Simulation summary

- Ba2ScZrO6 [Fm-3m], neutral Ba interstitial, relative to the pure elements, supercell of 30 atoms: HSE06 (remark: doubtful: it includes the strain energy of another functional's geometry) E_f 0.8 eV
- TiZn [P4/mmm]: r2SCAN+rVV10 density of states within about 0.2 eV of the Fermi energy 0.973 states/eV per atom, average band velocity magnitude at EF 3.173 10⁵ m/s
- Sr3Au4Al2 [C2/m], neutral Au interstitial, relative to the pure elements, supercell of 27 atoms: PBEsol E_f 0.4 eV
- (10-10)-oriented wurtzite boron phosphide surface [P63mc], 13.8 Å thick: r²SCAN computed smallest direct gap 1.679 eV [measured: BP (F-43m): smallest direct gap = 4.25 eV (film, photo- and electroreflectance)]